DFT results

Task: estimate the DFT (PBEsol) result for substitutional boron on the silicon site (site 4 of 4) in orthorhombic ordered Sn₀.₅₆₂₅Si₀.₄₃₇₅ (Cmm2) (with 7.14% boron).
Answer: lattice constant a 8.477 Å, b-axis lattice constant 8.356 Å, unit-cell edge length c 12.17 Å, average of the 4 shortest interatomic distances from the doping site 2.311 Å and volumetric strain based on volume per atom -2.578 %

Task: estimate the DFT (PBE) result for monoclinic PbCd₂Zn₃Se₆ (Cm).
Answer: lattice constant a 15.38 Å, b-axis lattice constant 4.217 Å and unit-cell edge length c 10.71 Å

Task: estimate the DFT (PBEsol) result for substitutional aluminum on the silicon site (site 1 of 2) in monoclinic ordered Ba₀.₅Sr₀.₅Si₂ (P2/m) (substitution level 1/16).
Answer: lattice constant a 5.082 Å, b-axis lattice constant 4.049 Å, unit-cell edge length c 6.987 Å, average of the 3 shortest interatomic distances from the doping site 2.442 Å and volumetric strain based on volume per atom 0.631 %

Task: estimate the DFT (PBEsol) result for substitutional germanium on the gallium site in rhombohedral GaAlO₃ (R32) (with 25% germanium).
Answer: lattice constant a 4.936 Å, unit-cell edge length c 13.31 Å, average of the 6 shortest interatomic distances from the doping site 2.084 Å and volumetric strain based on volume per atom 2.363 %

Task: estimate the DFT (PBE) result for substitutional zinc on the silicon site (next to 3 Ni and 6 Pd) in trigonal Pd₃Ni₃GeSi₂ (P3) (substitution level 1/6).
Answer: lattice constant a 6.246 Å, unit-cell edge length c 3.522 Å, average of the 9 shortest interatomic distances from the doping site 2.556 Å and volumetric strain based on volume per atom 0.794 %

Task: estimate the DFT (r2SCAN) result for a sheet of GeAs.
Answer: lattice constant a 3.770 Å, b-axis lattice constant 21.91 Å and separation of the outermost nuclei along the surface normal 5.018 Å

Q: What does DFT (r2SCAN) give for orthorhombic HfTi₂VO₈ (Cmm2)?
A: The lattice constant a is 6.487 Å, the b-axis lattice constant is 6.575 Å and the unit-cell edge length c is 6.072 Å.

Q: What does DFT (PBEsol) give for tetragonal CsCuZrN₂ (P-4m2)?
A: The lattice constant a is 3.775 Å, the unit-cell edge length c is 6.759 Å, the density ρ is 5.442 g/cm^3, the average nearest-neighbour interatomic distance is 2.309 Å and the mean interatomic distance between copper and its 4 nearest neighbouring atoms is 2.121 Å.

Task: estimate the DFT (PBE) result for Mn2Al5 (P4/mbm).
Answer: lattice constant a 8.789 Å and unit-cell edge length c 2.697 Å

Task: estimate the DFT (PBE) result for P substituting for O (site 3 of 3) in Ta2O5 (Cmmm) (10% P).
Answer: lattice constant a 3.743 Å, b-axis lattice constant 14.96 Å, unit-cell edge length c 3.855 Å, average of the 2 shortest interatomic distances from the doping site 2.430 Å and volumetric strain based on volume per atom 8.787 %

Q: What does DFT (PBE) give for a (10-10) slab of CrSb (~10 Å thick)?
A: The lattice constant a is 4.021 Å, the b-axis lattice constant is 5.882 Å, the average nearest-neighbour interatomic distance is 2.727 Å and the separation of the outermost nuclei along the surface normal is 9.268 Å.

Q: What does DFT (r2SCAN) give for substitutional selenium on the phosphorus site in orthorhombic In₃PAs₂ (Pmm2) (substitution level 1/4)?
A: The lattice constant a is 4.291 Å, the b-axis lattice constant is 13.00 Å, the unit-cell edge length c is 6.072 Å, the average of the 4 shortest interatomic distances from the doping site is 2.751 Å and the volumetric strain based on volume per atom is 2.503 %.

Q: What does PBE+D3(BJ) give for Sn3S4Se2 (P-3m1)?
A: The lattice constant a is 3.725 Å and the unit-cell edge length c is 17.61 Å.

Q: What does PBE+D3(BJ) give for substitutional tin on the vanadium site in alpha-V₂O₅ (Pmmn) (with 12.5% tin)?
A: The lattice constant a is 3.565 Å, the b-axis lattice constant is 12.15 Å, the unit-cell edge length c is 4.155 Å, the average of the 5 shortest interatomic distances from the doping site is 2.047 Å and the volumetric strain based on volume per atom is -0.568 %.

Task: estimate the DFT (PBEsol) result for Mo substituting for Mn in MnPdGe (P-62m) (1 in 9).
Answer: lattice constant a 7.054 Å, unit-cell edge length c 2.990 Å, average of the 13 shortest interatomic distances from the doping site 2.809 Å and volumetric strain based on volume per atom 1.026 %

Q: What does DFT (PBEsol) give for monoclinic ordered Sc₀.₆Al₀.₄N (C2/m)?
A: The lattice constant a is 10.14 Å, the b-axis lattice constant is 3.065 Å and the unit-cell edge length c is 7.482 Å.

Q: What does DFT (PBEsol) give for L12 MgAg₃ (Pm-3m)?
A: The lattice constant a is 4.079 Å, the density ρ is 8.511 g/cm^3, the average nearest-neighbour interatomic distance is 2.884 Å and the shortest nearest-neighbor distance is 2.884 Å.
In experiments on it, a = 4.109 Å (diffraction).

Q: What does DFT (PBEsol) give for hexagonal close-packed Pd?
A: The lattice constant a is 2.724 Å, the unit-cell edge length c is 4.569 Å, the density ρ is 12.04 g/cm^3, the average nearest-neighbour interatomic distance is 2.724 Å and the shortest nearest-neighbor distance is 2.724 Å.
As measured, Pd (Fm-3m) has a density of 12 g/cm³ (at STP).

Task: estimate the rev-vdW-DF2 result for PbSe (Cmcm).
Answer: lattice constant a 4.284 Å, b-axis lattice constant 12.01 Å, unit-cell edge length c 4.467 Å, density ρ 8.272 g/cm^3, average nearest-neighbour interatomic distance 2.840 Å and avg. interlayer spacing 6.002 Å
Experiment gives PbSe (clausthalite, cubic, Fm-3m) a density of 8.1 g/cm³ (single crystal).

Task: estimate the DFT (PBE) result for monoclinic AlB₄Sb₅ (Cm).
Answer: lattice constant a 6.635 Å, b-axis lattice constant 3.831 Å and unit-cell edge length c 16.23 Å

Task: estimate the DFT (PBEsol) result for a two-dimensional structure of BiSbSTe₂.
Answer: lattice constant a 4.166 Å and separation of the outermost nuclei along the surface normal 6.904 Å

Q: What does DFT (LDA) give for chalcopyrite CuGaSe2 (I-42d) (under +0.75% of biaxial strain in the (001) plane)?
A: The lattice constant a is 5.565 Å and the unit-cell edge length c is 10.86 Å.
Measurements on unstrained CuGaSe2 (chalcopyrite, I-42d) find a = 5.618, c = 11.01 Å (298 K).

Q: What does rev-vdW-DF2 give for substitutional phosphorus on the tellurium site in 2H-MoTe₂ (substitution level 1/16)?
A: The lattice constant a is 3.525 Å, the unit-cell edge length c is 13.82 Å, the average of the 3 shortest interatomic distances from the doping site is 2.407 Å and the volumetric strain based on volume per atom is -2.254 %.

Q: What does DFT (PBEsol) give for hexagonal Mn₃Sn (P6₃/mmc)?
A: The lattice constant a is 5.367 Å, the unit-cell edge length c is 4.248 Å, the density ρ is 8.884 g/cm^3, the average nearest-neighbour interatomic distance is 2.495 Å and the shortest nearest-neighbor distance is 2.430 Å.